DFT results

CoAg (P-3m1) by EAM (force field) => bulk modulus 141 GPa
NbTaC₂ (No. 44) by SevenNet-0 (machine-learned potential) => lowest optical phonon at the zone centre (negative if imaginary) 140.8 cm⁻¹
InGa3P3Sb (Pmm2), -1.2% uniaxial strain along [100] by PBE (remark: doubtful) => density of states within about 0.2 eV of the Fermi level 0.030 states/eV per atom
Mn₂Cd₂O₇ (No. 227) by MACE-MPA-0 (machine-learned potential) => volume 11 Å³ per atom
33R-SiC by PBE => volume 10 Å³ per atom [experiment: SiC (P3m1): volume 10.34 Å³/atom (diffraction)]
Ba2SrTi3O9 (Amm2) by MACE-MPA-0+D3(BJ) (machine-learned potential) => volume 13 Å³ per atom
Al₂PAs (No. 160) by LDA => hole mass (harmonic mean over directions) 0.272 m_e
Bi2ScFeO6 (R3) by PBE => largest spin moment on one atom 3.951 μB
Cd₂SnPb₂S₅ (No. 160) by LDA => calculated smallest direct gap 0.582 eV
SnCdO2 (Cm) by HSE06@PBE => calculated smallest direct gap 2.114 eV
Ti₂AgLaO₆ (No. 123) by PBEsol (remark: doubtful) => hole mass (harmonic mean over directions) 1.518 m_e
Al₃PAsSb (No. 156), at a pressure of 8 GPa by PBEsol+D3 => lowest optical phonon at the zone centre (negative if imaginary) 33.91 cm⁻¹